Q: What does DFT (r2SCAN) give for K2OsO2Cl4 (space group I4/mmm) (remark: has imaginary modes; without LO-TO splitting)?
A: The top zone-centre optical mode is 954 cm^-1.

Task: estimate the DFT (r2SCAN) result for C15 lanthanum dialuminide (remark: without LO-TO splitting).
Answer: top zone-centre optical mode 312 cm^-1

In experiments on MoSe2 (2H, P63/mmc), the highest zone-centre phonon is 353 cm⁻¹ (few layers, film, 2 layers, 300 K, confocal Raman).
Task: estimate the r2SCAN+rVV10 result for 2H-molybdenum diselenide (space group P63/mmc) (remark: without LO-TO splitting).
Answer: top zone-centre optical mode 355 cm^-1

In the lab, BaTiO3 (P4mm) shows a highest zone-centre phonon of 515 cm⁻¹ (single crystal, Raman).
Task: estimate the DFT (r2SCAN) result for BaTiO3 (space group P63/mmc) (remark: has imaginary modes; without LO-TO splitting).
Answer: top zone-centre optical mode 771 cm^-1

Task: estimate the DFT (r2SCAN) result for HoAsSe (space group Pnma) (remark: without LO-TO splitting).
Answer: top zone-centre optical mode 191 cm^-1

Q: What does DFT (r2SCAN) give for Na4TeO5 (space group P-1) (remark: without LO-TO splitting)?
A: The top zone-centre optical mode is 685 cm^-1.

Q: What does r2SCAN+U give for iron vanadate (FeVO4) (space group Cmcm) (remark: without LO-TO splitting)?
A: The top zone-centre optical mode is 927 cm^-1.

Q: What does DFT (r2SCAN) give for Al4CO4 (space group Cmc21) (remark: without LO-TO splitting)?
A: The top zone-centre optical mode is 919 cm^-1.

Task: estimate the DFT (r2SCAN) result for Ca2GaVO6 (space group P21/c) (remark: without LO-TO splitting).
Answer: top zone-centre optical mode 799 cm^-1

Task: estimate the r2SCAN+rVV10 result for C8H10N2 (space group P21/c) (remark: without LO-TO splitting).
Answer: top zone-centre optical mode 3092 cm^-1

Task: estimate the DFT (r2SCAN) result for SrVTeO6 (space group P-31c) (remark: without LO-TO splitting).
Answer: top zone-centre optical mode 724 cm^-1

Task: estimate the DFT (r2SCAN) result for Mn2Ge (space group P63/mmc) (remark: without LO-TO splitting).
Answer: top zone-centre optical mode 270 cm^-1